[r²SCAN] Ca2GaSnN (P2_1/m): ratio of absorption cross-section to particle volume for a small sphere suspended in water at wavelengths of 400 to 700 nm = 11 μm²/μm³, ratio of absorption cross-section to particle volume for a small sphere suspended in water at wavelengths of 700 to 1350 nm = 2.7 μm²/μm³
[r²SCAN] pyroxene CaZnGe2O6: density-of-states mass of conduction electrons = 0.36 m_e, conduction band effective density of states Nc at 300 K = 5.4e+18 per cm³, energy difference between the first and second conduction bands = 2.24 eV, effective mass of a hole (m*h) = 4.6 m_e, density of states effective mass of holes = 8.4 m_e, hole effective density of states (Nv) at 300 K = 6.1e+20 per cm³
[r2SCAN+rVV10] C8H21Cl2NOPdS2 (P-1): minimum palladium–chlorine bond distance d_min = 2.31 Å
[r2SCAN+U] Fr2Cu3CoF12 (C2/m): cell volume per atom = 15 Å3/atom
[r2SCAN+U] NaBiCoF6 (P-31c): formation enthalpy = -2.6 eV per atom
[r²SCAN] Ti2ReB2 (P4/mbm): avg. Bader charge (Ti) = 1.50 e, avg. Bader charge (Re) = -0.68 e, avg. Bader charge (B) = -1.17 e
[r²SCAN] SrCa2Cu2Ge2 (R-3m): ⟨V_Bader⟩(Sr) = 20.2 Å3, ⟨V_Bader⟩(Ca) = 15.9 Å3, ⟨V_Bader⟩(Cu) = 22.4 Å3, ⟨V_Bader⟩(Ge) = 33.8 Å3
[HSE] beryllia (P6_3/m): calculated bandgap energy = 8.3 eV [observed: BeO (wurtzite, P63mc): band gap = 10.6 eV]